r2SCAN+rVV10 gives K2CuP2O7 in P-421m a largest atomic moment of 0.69 μB, a magnetisation of 0.00 T and a lead of parallel spins over the best other order of -12 meV per magnetic atom.

r²SCAN predicts that cubic BaO (barium oxide) in F-43m, cubic has an energy of formation of -2.66 eV/atom. When BaO (NaCl type, Fm-3m) is measured, the formation enthalpy is -553.5 kJ/mol (298 K).

r²SCAN predicts that orthorhombic Sc3P (scandium phosphide) in Pnma, orthorhombic has a density of 3.34 g/cm³, an energy above competing phases of -2 meV/atom, a cohesive energy of 4.76 eV/atom and a states at Fermi level of 0.53 per eV per atom.

r2SCAN+U predicts that triclinic MnFeO3 (manganese iron oxide) in P-1, triclinic has a calculated least direct gap of 1.00 eV.

PBEsol+U+V gives monoclinic FeCO3 (iron carbonate) in C2/c, monoclinic (element: Fe) a mean U by linear response of 7.47 eV, a mean V to the ligands by linear response of 0.94 eV and a d share of the valence-band top by PBEsol+U+V of 16 %.

r2SCAN+rVV10 predicts that vacancy-ordered double perovskite Rb2TiI6 has an energy of formation of -1.26 eV/atom.

r²SCAN predicts that hexagonal ScRuSi (scandium ruthenium silicide) in P-62m, hexagonal has a density of 6.28 g/cm³, an energy above competing phases of -89 meV/atom, a cohesive energy of 5.97 eV/atom and a states at Fermi level of 0.21 per eV per atom.

PBE gives rhombohedral Ni3Cr2F12 (nickel chromium fluoride) in R-3, rhombohedral an energy of formation of -2.09 eV/atom.

r2SCAN+U predicts that α-copper pyrovanadate has a volume of 12.8 Å³/atom. Measurements on it find a volume of 12.67 Å³/atom (diffraction).

r2SCAN+U predicts that CaMn2PtO6 in Cmmm has an energy above competing phases of 22 meV/atom and a states at Fermi level of 0.18 per eV per atom.

r2SCAN+U predicts that tetragonal FeIrO4 (iron iridium oxide) in I4_1md, tetragonal has a volume of 10.6 Å³/atom.

r²SCAN gives monoclinic AlThF7 (aluminum thorium fluoride) in P2_1, monoclinic an energy of formation of -4.18 eV/atom.

r2SCAN+U predicts that rhombohedral LiCr2AsO6 in R3, rhombohedral has a density of 5.04 g/cm³ and an energy above competing phases of 64 meV/atom.

PBE gives orthorhombic intermetallic OsBe3 in Pmmn, orthorhombic (no spin) a density of 9.62 g/cm³, a cohesive energy of 5.20 eV/atom and a states at Fermi level of 0.05 per eV per atom.

HSE06 predicts that hexagonal LiMn4GaSe6 (lithium manganese gallium selenide) in P6_3, hexagonal has a net moment of 0.00 μB/atom.

r²SCAN predicts that cubic LiMnNiGe (lithium manganese nickel germanide) in F-43m, cubic has a net moment of 1.00 μB/atom.